With r²SCAN, we obtain for Dy$_{3}$Fe$_{2}$B$_{2}$N$_{3}$ (I4/mmm) (without spin polarization) a volume of 11.9 Å³ per atom.
Calculations on ThMo$_{2}$Ge$_{2}$C (P4/mbm) with r2SCAN+rVV10 yield a volume of 16.6 Å³ per atom.
With r2SCAN+rVV10, we obtain for Zr$_{2}$SnC MAX phase a volume of 17.9 Å³ per atom.
With r2SCAN+rVV10, we obtain for BaBr$_{4}$ (P$\bar{1}$) a volume of 32.8 Å³ per atom.
Measurements on Ca3SiO5 (Cm) find a volume of 13.36 Å³/atom (diffraction). Calculations on Ca$_{3}$SiO$_{5}$ (I4/mcm) with r²SCAN yield a volume of 12.2 Å³ per atom.
With r2SCAN+D4, we obtain for Bi3SbTe6 (R3m) a volume of 34.8 Å³ per atom.
With HSE, we obtain for La$_{8}$YSc$_{7}$O$_{24}$ (P$\bar{1}$) a volume of 13.5 Å³ per atom.
With HSEsol, we obtain for Mg$_{3}$CdZn$_{12}$Te$_{16}$ (I$\bar{4}$m2) a volume of 29.2 Å³ per atom.
When LaAs (Fm-3m) is measured, the volume is 29.09 Å³/atom (diffraction). Calculations on rock-salt LaAs (Fm$\bar{3}$m) with r²SCAN yield a volume of 29.8 Å³ per atom.
Calculations on Ta$_{4}$Tc (R$\bar{3}$m) with r²SCAN yield a volume of 17.1 Å³ per atom.
Calculations on InSbSe (C2/m) with r2SCAN+rVV10 yield a volume of 28.2 Å³ per atom.
With r²SCAN, we obtain for CaTiPd$_{6}$ (P4/mmm) a volume of 15.9 Å³ per atom.
Calculations on Mn2CrO5 (P-1) with HSE yield a volume of 9.9 Å³ per atom.
In the lab, Au (Fm-3m) shows a volume of 16.96 Å³/atom (diffraction). With r²SCAN, we obtain for face-centered cubic Au a volume of 17.5 Å³ per atom.
In the lab, SnO2 (P42/mnm) shows a volume of 11.92 Å³/atom (diffraction). With r2SCAN+rVV10, we obtain for rutile SnO$_{2}$ (P4$_{2}$/mnm) a volume of 12.0 Å³ per atom.
Calculations on ZrTi$_{2}$Al (Amm2) with r²SCAN yield a volume of 18.2 Å³ per atom.
Calculations on UCo$_{3}$Si$_{2}$ (C2/m) with r2SCAN+rVV10 yield a volume of 13.4 Å³ per atom.
With r²SCAN, we obtain for Cu$_{16}$Zn$_{8}$Sn$_{7}$MoS$_{32}$ (I$\bar{4}$) a volume of 19.7 Å³ per atom.
With r²SCAN, we obtain for Ti$_{3}$Zn$_{2}$In$_{2}$ (Cmmm) a volume of 17.8 Å³ per atom.
With r²SCAN, we obtain for CuHg$_{2}$AlS$_{4}$ (I$\bar{4}$2m) a volume of 21.9 Å³ per atom.
Calculations on Sr$_{2}$Ga$_{3}$ (Cmcm) with r²SCAN yield a volume of 27.9 Å³ per atom.
With r²SCAN, we obtain for ThCu$_{2}$Ge$_{2}$ (I4/mmm) a volume of 17.5 Å³ per atom.
Experimentally, Y2C (R-3m) has a volume of 22.71 Å³/atom (diffraction). Calculations on Y$_{2}$C (R$\bar{3}$m) with vdW-DF3-opt2 yield a volume of 22.4 Å³ per atom.
With r²SCAN, we obtain for Sr$_{7}$PdRh$_{8}$Te$_{8}$O$_{48}$ (C2) a volume of 13.8 Å³ per atom.
Measurements on SnO (P4/nmm) find a volume of 17.48 Å³/atom (diffraction). With r2SCAN+rVV10, we obtain for SnO (Pmn2$_{1}$) a volume of 19.0 Å³ per atom.
With r²SCAN, we obtain for Ti$_{3}$W$_{2}$MoB$_{4}$ (Amm2) a volume of 11.3 Å³ per atom.
With r2SCAN+rVV10, we obtain for Mg(HSeO$_{3}$)$_{2}$ (P2$_{1}$/c) a volume of 11.8 Å³ per atom.
Calculations on Zr5Ga2C3 (R-3m) with r2SCAN+rVV10 yield a volume of 16.1 Å³ per atom.
With r2SCAN+D4, we obtain for Sb$_{2}$Se (P$\bar{3}$m1) a volume of 29.2 Å³ per atom.
Calculations on Sc16AlGe15O56 (R-3m) with r²SCAN yield a volume of 10.1 Å³ per atom.
With HSE, we obtain for Ca$_{2}$MnGe$_{2}$O$_{7}$ (P$\bar{4}$2$_{1}$m) a volume of 14.2 Å³ per atom.
With r²SCAN, we obtain for MoZn7 (Fm-3m) a volume of 14.3 Å³ per atom.